{"formula": "B20 iron monosilicide", "xc": "DFT-r2SCAN", "mean atomic volume [A^3/atom]": 10.7}
{"formula": "Cu2CdSnO4", "sg": "P-3m1", "case": "(11-20) in-plane biaxial strain of +0.8%", "xc": "DFT (LDA)", "mean atomic volume [A^3/atom]": 14.1}
{"formula": "InGa2Al2N5", "sg": "R3m", "case": "(11-20) in-plane biaxial strain of -2.4%", "xc": "DFT-PBEsol", "mean atomic volume [A^3/atom]": 11.4}
{"formula": "PbGe7", "sg": "Pmm2", "xc": "GFN1-xTB (tight binding)", "mean atomic volume [A^3/atom]": 26.1}
{"formula": "MgInAlO4", "sg": "R3m", "case": "under 6 GPa pressure", "xc": "DFT-PBEsol", "mean atomic volume [A^3/atom]": 10.8}
{"formula": "WNbTe4", "sg": "P-6m2", "case": "under 4 GPa pressure", "xc": "rev-vdW-DF2", "mean atomic volume [A^3/atom]": 24.1}
{"formula": "HgZn", "sg": "P4/mmm", "xc": "DFT-r2SCAN", "mean atomic volume [A^3/atom]": 19.5}
{"formula": "Pb2SSe", "sg": "R-3m", "xc": "MACE-MPA-0 (machine-learned potential)", "mean atomic volume [A^3/atom]": 28.7}
{"formula": "Mo3Ag", "sg": "P2/m", "case": "uniaxial [100] strain of +3%", "xc": "RPBE", "mean atomic volume [A^3/atom]": 16.6}
{"formula": "NbAg", "sg": "P-6m2", "xc": "DFT-PBEsol", "mean atomic volume [A^3/atom]": 17.0}
{"formula": "Ga2TeSe", "sg": "P6_3mc", "case": "(0001) in-plane biaxial strain of +3%", "xc": "r2SCAN+rVV10", "mean atomic volume [A^3/atom]": 28.6}
{"formula": "Mg2STe", "sg": "R3m", "xc": "RPBE", "mean atomic volume [A^3/atom]": 29.8}
{"formula": "Ge2BiSbS5", "sg": "R3m", "xc": "vdW-DF-cx", "mean atomic volume [A^3/atom]": 23.4}
{"formula": "ZrMoC2", "sg": "R-3m", "case": "uniaxial [0001] strain of -1.2%", "xc": "CHGNet 0.3.0 (machine-learned potential)", "mean atomic volume [A^3/atom]": 11.6}
{"formula": "K2NbVO6", "sg": "P4/mmm", "xc": "PBE+U", "mean atomic volume [A^3/atom]": 12.5}
{"formula": "Al2B2N3As", "sg": "P3m1", "xc": "rev-vdW-DF2", "mean atomic volume [A^3/atom]": 10.5}
{"formula": "Sr2NbRuO6", "sg": "I4/m", "xc": "vdW-DF", "mean atomic volume [A^3/atom]": 13.3}
{"formula": "hcp metallic silver", "sg": "P6_3/mmc", "xc": "optB88-vdW", "mean atomic volume [A^3/atom]": 17.9, "measured": "volume = 17.81 Å³/atom (diffraction)"}
{"formula": "β-cristobalite silicon(IV) oxide", "sg": "I-42d", "xc": "SevenNet-l3i5 (machine-learned potential)", "mean atomic volume [A^3/atom]": 15.7, "measured": "SiO2 (P3221): volume = 13.03 Å³/atom (diffraction)"}
{"formula": "rutile niobium(IV) oxide", "xc": "BLYP", "mean atomic volume [A^3/atom]": 12.4, "measured": "NbO2 (I41/a): volume = 11.72 Å³/atom (diffraction)"}
{"formula": "GaBP2", "sg": "P3m1", "xc": "vdW-DF-C09", "mean atomic volume [A^3/atom]": 16.0}
{"formula": "Na2NiO2", "sg": "Immm", "case": "uniaxial [100] strain of +2%", "xc": "DFT-r2SCAN", "mean atomic volume [A^3/atom]": 12.3, "measured": "unstrained Na2NiO2 (Cmc21): volume = 11.84 Å³/atom (diffraction)"}
{"formula": "KLaZr2O6", "sg": "P4/mmm", "xc": "MACE-MPA-0 (machine-learned potential)", "mean atomic volume [A^3/atom]": 14.5}
{"formula": "Fe3Co2Mn", "sg": "P4/mmm", "case": "-3% biaxial strain in the (001) plane", "xc": "DFT-PBE", "mean atomic volume [A^3/atom]": 11.1}
{"formula": "MnLi3", "sg": "P4/mmm", "xc": "PET-OMat-S (machine-learned potential)", "mean atomic volume [A^3/atom]": 16.6}
{"formula": "HfMoCN", "sg": "P3m1", "xc": "DFT-PBEsol", "mean atomic volume [A^3/atom]": 10.9}
{"formula": "Hg4Cr2As3I3", "sg": "Pm", "case": "(100) in-plane biaxial strain of +1.5%", "xc": "PET-OMat-S (machine-learned potential)", "mean atomic volume [A^3/atom]": 33.7}
{"formula": "Ge5Si2C", "sg": "P3m1", "xc": "MACE-MPA-0 (machine-learned potential)", "mean atomic volume [A^3/atom]": 19.9}
{"formula": "Co3PdGeSi3", "sg": "R3", "case": "uniaxial [0001] strain of -3.6%", "xc": "MACE-MPA-0 (machine-learned potential)", "mean atomic volume [A^3/atom]": 11.8}
{"formula": "MnFe3B4", "sg": "Pm", "case": "+2% biaxial strain in the (001) plane", "xc": "PET-OMat-S (machine-learned potential)", "mean atomic volume [A^3/atom]": 8.3}
{"formula": "Zr2Pt2SSe7", "sg": "P3m1", "xc": "PBE+D3(BJ)", "mean atomic volume [A^3/atom]": 21.9}
{"formula": "MgZnS2", "sg": "Cm", "case": "(001) in-plane biaxial strain of +1.2%", "xc": "DFT-PBE", "mean atomic volume [A^3/atom]": 21.9}